1. Mg3Al2Si3O12 garnet: r2SCAN+rVV10 (remark: the highest of several) longitudinal optical phonon frequency at the Γ point 1062 1/cm
2. Bi3O4Cl in C2/c, no. 15: PBEsol cell length a 19.150 angstrom, lattice constant b 5.667 angstrom, c-axis lattice parameter 5.679 angstrom, interaxial angle β 107.08 °
3. pyrite-type MnSe2 in Pa-3, no. 205: r2SCANh calculated minimum direct band gap 1.86 eV
4. HfMo2 in Fd-3m, no. 227: r²SCAN V/N 18 Å3/atom; vs measured: volume 17.93 Å³/atom (diffraction)
5. Hf2InC MAX phase in P63/mmc: HSEsol V/N 17 Å3/atom
6. Pd2HfGa in Fm-3m: r2SCAN+rVV10, corrected for spin-orbit coupling E_form -0.8 eV/atom
7. NiO in Fm-3m, no. 225: PBE0 V/N 9 Å3/atom; vs measured: volume 9.11 Å³/atom (diffraction)
8. Cr2AlC MAX phase in P63/mmc: PBE+D3 bulk modulus B 191 GPa; vs measured: bulk modulus 138 GPa (sound velocities)
9. layered perovskite Sr2RuO4: revTPSS V/N 14 Å3/atom; vs measured: volume 13.64 Å³/atom (diffraction)
10. Zn2Te3O8 in C2/c, no. 15: r2SCAN+rVV10 V/N 14 Å3/atom; vs measured: volume 14.82 Å³/atom (diffraction)
11. NiSO4·H2O in C2/c: vdW-DF3-opt2 bulk modulus B 72 GPa; vs measured: bulk modulus 60 GPa (monoclinic kieserite type (alpha), high-pressure crystallography)
12. zinc-blende InP, structure from r2SCAN with the rVV10 vdW correction: LC-ωPBE calculated energy gap 5.9 eV; vs measured: band gap 1.35 eV (sphalerite, at Γ)